Calculated properties

Crystal; Symmetry; System; Method; Remark; Result; lab value
ilmenite-type zinc metastannate; #148; -; DFT-PBEsol; -; E − E(R32) -5.33 meV/atom; -
Pt5Si6; #15; 6 GPa; TPSS; -; cell volume per atom 15.4 Å³/atom; -
Ba2SrSn3O9; P2/m; on the lattice of Ba2SrTi3O9; vdW-DF-cx; doubtful; reciprocal of the direction-averaged inverse hole effective mass 1.045 m_0; -
BaLaLi10; Pmmm; -; DFT-PBE; -; cell volume per atom 26.2 Å³/atom; -
hcp La; P63/mmc; +2.4% uniaxial strain along [11-20]; BLYP; -; cell volume per atom 41.0 Å³/atom; unstrained La (Fm-3m): volume 37.03 Å³/atom (diffraction)
Ni2CoMo; #47; -; DFT-PBEsol; not the ground state; net spin moment 0.00 Bohr magnetons per atom; -
NiAs-type rhodium monotelluride; -; -; DFT-r2SCAN; -; "average DOS within approximately ±0.2 eV of the Fermi level 0.604 states/eV per atom; mean carrier speed at the Fermi energy 4.955 10⁵ m/s"; -
ordered GaP0.5As0.25Sb0.25; #8; -; DFT-r2SCAN; -; "arithmetic mean of the Voigt and Reuss shear moduli 47.38 GPa; modulus of elasticity (Hill average) 116.7 GPa; isotropic Poisson ratio (VRH) 0.231; empirical Vickers hardness estimate 7.155 GPa; polycrystalline longitudinal elastic wave velocity v_l 5.270 km/s"; -
GaCsTe2; #15; -2% (010) biaxial strain; PET-MAD-S 1.6 (machine-learned potential); -; cell volume per atom 39.1 Å³/atom; unstrained GaCsTe2 (C2/c): volume 38.40 Å³/atom (diffraction)
Zr2Hf2C3N; #166; -3.6% (0001) biaxial strain; DFT-PBE; -; "average DOS within approximately ±0.2 eV of the Fermi level 0.170 states/eV per atom; ΔE vs. the undeformed cell 58.16 meV/atom; average in-plane stress (tensile positive) -21.40 GPa"; -
Li2CoCl4; Cmmm; +1.6% uniaxial strain along [100]; DFT-r2SCAN; -; cell volume per atom 19.0 Å³/atom; -
Ti2ZrPb3O9; #6; -; SCAN; doubtful; reciprocal of the direction-averaged inverse hole effective mass 0.533 m_0; -
ordered ZnS0.25Se0.5Te0.25; #25; -; vdW-DF-cx; -; cell volume per atom 23.1 Å³/atom; -
AgCaAs; #194; +3% strain along [11-20], no Poisson relaxation; DFT-PBEsol; -; "ΔE vs. the undeformed cell 7.722 meV/atom; uniaxial stress (tension positive) 3.854 GPa"; -
Sr2RuNbO6; P4/mmm; -; SevenNet-0 (machine-learned potential); -; wavenumber of the lowest-lying optical phonon at the Brillouin zone centre (negative if imaginary) 56.74 1/cm; -
Al6NbTi; #123; -; PET-OMat-S (machine-learned potential); -; cell volume per atom 15.9 Å³/atom; -
zinc silicon nitride; #166; -2% (0001) biaxial strain; SevenNet-l3i5 (machine-learned potential); -; "ΔE vs. the undeformed cell 16.03 meV/atom; average in-plane stress (tensile positive) -15.11 GPa"; -
Ga2B2N3As; Pmm2; at 8 GPa; GLLB-SC; -; calculated E_g 1.99 eV; -
AlGaInAs3; #156; -; PET-MAD-S 1.6 (machine-learned potential); -; cell volume per atom 24.7 Å³/atom; -
In3GaN4; P3m1; on the lattice of In3ScN4; DFT-PBEsol; without LO-TO splitting; maximum zone-center phonon frequency (no LO-TO splitting) 615 1/cm; -
Fe4C; #215; lattice fixed to that of Fe4N; AM05; -; net spin moment 1.66 Bohr magnetons per atom; -
ordered In0.5Ga0.5Sb; #156; uniaxial [11-20] strain of -3.6%; DFT (LDA); -; cell volume per atom 30.2 Å³/atom; -
Cu2TaYSi4; #99; -; optB88-vdW; -; formation enthalpy -0.28 eV atom⁻¹; -
ZrTaSi2; Pmc21; -; PBE+rVV10L; doubtful: it includes the strain energy of another functional's geometry; formation enthalpy -0.68 eV atom⁻¹; -
Janus SnSSe; #156; -; PBE+D3(BJ); without LO-TO splitting; maximum zone-center phonon frequency (no LO-TO splitting) 306 1/cm; -
Pt3NiAl4; R3; +3% uniaxial strain along [11-20]; DFT-PBE; -; "average DOS within approximately ±0.2 eV of the Fermi level 0.214 states/eV per atom; ΔE vs. the undeformed cell 7.223 meV/atom; uniaxial stress (tension positive) 5.374 GPa"; -
ordered CdS0.5Te0.5; #115; -; DFT-PBE; -; cell volume per atom 30.9 Å³/atom; -
polar orthorhombic zirconia; -; +0.5% (001) biaxial strain; rigid-ion Morse (force field); without LO-TO splitting; maximum zone-center phonon frequency (no LO-TO splitting) 881 1/cm; unstrained ZrO2 (monoclinic, P21/c): highest zone-centre phonon 757 cm⁻¹ (highest Raman-active mode, Raman spectroscopy)
CoFe2; #155; -1.5% (0001) biaxial strain; MEAM (force field); -; "ΔE vs. the undeformed cell 5.918 meV/atom; average in-plane stress (tensile positive) -5.714 GPa"; -
FeCuLi4O4; #10; -; MACE-MPA-0 (machine-learned potential); -; wavenumber of the lowest-lying optical phonon at the Brillouin zone centre (negative if imaginary) 96.64 1/cm; -
TaSnTe4; P2/m; -; PBE+D3(BJ); -; cell volume per atom 29.2 Å³/atom; -
Si4GeSn3; R3m; -; PET-MAD-S 1.6 (machine-learned potential); -; C44 28.69 GPa; -